DFT-r2SCAN run on double perovskite WMnBa2O6 in No. 225 (remark: not the ground state) finished: cell volume per atom = 13.9 Å³ per atom
DFT-r2SCAN run on NiGe2P3 in No. 8 finished: cell volume per atom = 18.4 Å³ per atom
DFT-r2SCAN run on Ca2PdAu3In2 in P3m1 finished: cell volume per atom = 21.8 Å³ per atom
rVV10 run on C6H4F4Br2P2 in No. 2 finished: cell volume per atom = 15.2 Å³ per atom
DFT (LDA) run on ordered LuTe0.5S0.5 in No. 166 finished: cell volume per atom = 21.8 Å³ per atom
DFT-r2SCAN run on AuV2 in No. 12, +1% equibiaxial strain in (100) finished: cell volume per atom = 14.7 Å³ per atom
DFT-r2SCAN run on TaWIr6 in P-6m2 finished: cell volume per atom = 14.7 Å³ per atom
MACE-MPA-0 (machine-learned potential) run on CdCuGe2P3As in P1 finished: cell volume per atom = 21.8 Å³ per atom
SCAN+rVV10 run on CuMgS2 in No. 156 finished: cell volume per atom = 19.7 Å³ per atom
DFT-PBEsol run on CrCoPt2 in P4/mmm, +4.5% biaxial strain in the (001) plane (remark: doubtful) finished: cell volume per atom = 13.8 Å³ per atom; vs measured: unstrained CrCoPt2 (P4/mmm): volume 13.66 Å³/atom (diffraction)
vdW-DF-C09 run on Bi2PbS4 in No. 166 finished: cell volume per atom = 25.7 Å³ per atom; vs measured: Bi2PbS4 (Pnma): volume 24.86 Å³/atom (diffraction)
LAK run on C15 Mo2Zr finished: cell volume per atom = 19.1 Å³ per atom; vs measured: volume 17.92 Å³/atom (diffraction)
DFT-PBEsol run on Ir2RuGe in No. 225 finished: cell volume per atom = 14.3 Å³ per atom
MACE-MPA-0 (machine-learned potential) run on R-phase TiNi in No. 147, under uniaxial strain of +1% in the [0001] direction finished: cell volume per atom = 13.6 Å³ per atom; vs measured: unstrained TiNi (P-3): volume 13.66 Å³/atom (diffraction)
HSE06+D3 run on GaBN2 in No. 187, at 1 GPa finished: cell volume per atom = 12.7 Å³ per atom
DFT (LDA) run on ZnCd2Se2Te in No. 119 finished: cell volume per atom = 26.7 Å³ per atom
PET-OMAD-S+D3(BJ) (machine-learned potential) run on As4Te5 in P21/m, at 0.5 GPa finished: cell volume per atom = 26.6 Å³ per atom
DFT-PBEsol run on In2Co in No. 70, at 5 GPa finished: cell volume per atom = 16.9 Å³ per atom; vs measured: In2Co (Fddd) at ambient pressure: volume 18.46 Å³/atom (diffraction)
DFT-PBEsol run on ordered GaAs0.4Sb0.6 in No. 119 finished: cell volume per atom = 26.1 Å³ per atom
DFT-r2SCAN run on Ni2Se3 in No. 148 finished: cell volume per atom = 17.3 Å³ per atom
DFT-PBEsol run on CoRuSc4 in No. 123, +1% equibiaxial strain in (001) finished: cell volume per atom = 19.0 Å³ per atom
MACE-MPA-0 (machine-learned potential) run on TaSn2VO8 in No. 71 finished: cell volume per atom = 12.1 Å³ per atom
MACE-MPA-0 (machine-learned potential) run on Bi2K in No. 227 finished: cell volume per atom = 36.8 Å³ per atom
PET-OMAD-S (machine-learned potential) run on MgCdHg2Te4 in Pmm2 finished: cell volume per atom = 34.2 Å³ per atom
SevenNet-l3i5 (machine-learned potential) run on Ni3CoPd2Fe2Mn4 in No. 107 finished: cell volume per atom = 13.1 Å³ per atom
Stillinger-Weber (force field) run on HgCd2Te3 in No. 156 finished: cell volume per atom = 33.9 Å³ per atom
PET-MAD-S 1.6 (machine-learned potential) run on Sn2PdNiO8 in No. 44 finished: cell volume per atom = 10.9 Å³ per atom
DFT (LDA) run on InLa2O2 in No. 139 (remark: doubtful: it relaxed to a cell whose proportions differ from the given one's by over 8%) finished: cell volume per atom = 22.2 Å³ per atom
DFT-HSE06 run on ordered SrTa0.5Nb0.5NO2 in No. 100 finished: cell volume per atom = 13.3 Å³ per atom
rev-vdW-DF2 run on montroydite (HgO) in Pnma finished: cell volume per atom = 16.7 Å³ per atom; vs measured: volume 16.07 Å³/atom (diffraction)
DFT-r2SCAN run on SrMg6As2 in P4/mmm, at 3 GPa finished: cell volume per atom = 21.9 Å³ per atom
MACE-MPA-0 (machine-learned potential) run on InPdAu2Co in No. 156 finished: cell volume per atom = 18.5 Å³ per atom